Crystal & Symmetry & measured & Theory & Bulk modulus [GPa] \\
\hline
rocksalt table salt & Fm-3m & bulk modulus = 24 GPa (NaCl structure, 298 K, adiabatic) & r2SCAN+D4 & 28 \\
hcp rhenium & - & bulk modulus = 372 GPa (hcp) & HSE06 & 406 \\
hcp scandium & - & bulk modulus = 56.6 GPa (CRC Handbook value) & r2SCAN & 57 \\
C14 TiCr2 & P63/mmc & bulk modulus = 159 GPa (C14) & BLYP & 183 \\